Formula	Space group	System	Theory	Remark	Result	expt.
RhAsI	P3m1	sheet, 3 layers	PBE+D3(BJ)	-	cleavage energy 0.85 J/m2	-
CsFe2SiAs	I4mm	-	GGA-PBE	doubtful: it includes the strain energy of another functional's geometry	formation energy -0.06 eV/atom	-
Cd$_2$Mg$_2$STe$_3$	#25	Ga$_\text{Cd}$ defect (next to 4 Te), site fraction 1/8	MACE-MPA-0 (machine-learned potential)	-	substitution energy 0.53 eV	-
ordered InTe$_{0.5}$Se$_{0.5}$	#160	-	PBE+D4	doubtful: it includes the strain energy of another functional's geometry	formation energy -0.37 eV/atom	-
wurtzite MgTe(10$\bar{1}$0) surface	-	t$_{film}$ = 4.0 Å	HSE06@PBE	-	electron affinity 2.72 eV	-
4H-SnS$_2$	#186	ultrathin sheet, 3-layer stack	DFT-LDA	-	hole mass (harmonic mean over directions) 1.744 m_e	-
ordered Sn$_{0.25}$Ge$_{0.75}$	#156	Ga$_\text{Ge}$ defect (site 3 of 9), site fraction 1/27	GGA-PBE	-	computed gap between filled and empty levels 0.000 eV	-
MoWGeSi$_3$(0 1 0) surface	#38	t$_{film}$ = 6.8 Å	AM05	-	work function 4.17 eV	-
SnZrHfSe$_6$	#156	Sc$_\text{Zr}$ defect, site fraction 1/4	PBE+D3(BJ)	-	lattice constant a 3.768 Å; lattice constant c 18.00 Å; mean distance from the doped site to its 6 nearest neighbours 2.690 Å; change in volume per atom -0.979 %	-
InScYN$_3$(1 0 0) surface	#12	t$_{film}$ = 9.8 Å	GGA-PBEsol	-	computed band gap 0.83 eV	-
PtAl	P4/mmm	(110) surface, 13.7 Å film	SevenNet-l3i5 (machine-learned potential)	-	surface energy 1.02 J/m2	-
Hf3Ge2	P4/mbm	-	PET-OMAD-S (machine-learned potential)	-	volume 18.4 Å³/atom	-
ordered Al$_{0.75}$Ga$_{0.25}$N	#215	-	GGA-PBE	-	density 3.929 g/cm³; mean distance to the nearest neighbour 1.914 Å; lattice constant a 4.437 Å; mean distance from Ga to its 4 nearest neighbours 1.968 Å; mean distance from Al to its 4 nearest neighbours 1.906 Å	-
HfTiO4	C2/m	-	PET-OMAD-S (machine-learned potential)	-	volume 12.6 Å³/atom	-
Al$_3$As$_2$Bi(1 0 0) surface	#119	t$_{film}$ = 8.3 Å	GGA-PBEsol	-	mean distance to the nearest neighbour 2.493 Å; distance between the film's outermost nuclei 6.942 Å; shortest distance between two atoms 2.433 Å	-
Ge3Si	Pmn21	-	RPBE	-	volume 24.1 Å³/atom	-
BaGeO$_3$	#194	-	GGA-PBEsol	doubtful	mean distance to the nearest neighbour 2.113 Å	-
InTi$_3$	-	thin film exposing the (0001) face, approximately 7 Å thick	GGA-PBE	-	density of states within about 0.2 eV of the Fermi level 2.225 states/eV per atom	-
C54 TiSi$_2$	#70	-	GGA-PBE	-	volume 14.2 Å³/atom	volume 14.14 Å³/atom (diffraction)
Sr$_3$As$_4$(0 1 0) surface	#43	t$_{film}$ = 13.3 Å	HSE06@PBE	-	ionization energy 3.71 eV	-
MgNa$_2$SiO$_4$	#7	neutral V$_\text{O}$ defect (site 2 of 4), supercell size: 32 atoms, reference: pure elements	WC	doubtful: it includes the strain energy of another functional's geometry	formation energy 6.07 eV	-
TaNbN	P31m	neutral O interstitial, 27-atom cell, from the pure elements	SevenNet-l3i5 (machine-learned potential)	-	formation energy -2.39 eV	-
FeLiP(1 0 0) surface	#129	t$_{film}$ = 3.7 Å	GGA-PBEsol	doubtful: it includes the strain energy of another functional's geometry	surface energy 1.77 J/m2	-
Ga$_5$InP$_5$As	#156	-	RPBE	doubtful: it includes the strain energy of another functional's geometry	formation energy -0.36 eV/atom	-